At the PET-OMAD-S (machine-learned potential) level, magnesium silver antimonide (MgAgSb) [#186] (remark: without LO-TO splitting) shows a top optical phonon of 194 cm-1. At the PET-OMAD-S (machine-learned potential) level, Ca2Pd2Cu [Immm] (remark: without LO-TO splitting) shows a top optical phonon of 225 cm-1. At the HISS level, In₃Mg [#139] (remark: without LO-TO splitting) shows a top optical phonon of 166 cm-1. At the DFT-LDA level, CuCo₂Hf [#123] (remark: without LO-TO splitting) shows a top optical phonon of 256 cm-1. At the SevenNet-l3i5 (machine-learned potential) level, PtRbF₆ [#166] (remark: without LO-TO splitting) shows a top optical phonon of 553 cm-1. In experiments on PtRbF6 (R-3), the highest zone-centre phonon is 639 cm⁻¹ (powder, 295 K, Raman). According to GGA-PBEsol, Ga₂BaSe₄ [#87] (remark: without LO-TO splitting) has a top optical phonon of 283 cm-1. At the r2SCAN meta-GGA level, L12 Pd₃V (+1.5% uniaxial strain along [111]) (remark: not the ground state; without LO-TO splitting) shows a top optical phonon of 216 cm-1. At the GGA-PBEsol level, chalcopyrite cadmium germanium phosphide (-0.5% biaxial strain in the (001) plane) (remark: without LO-TO splitting) shows a top optical phonon of 380 cm-1.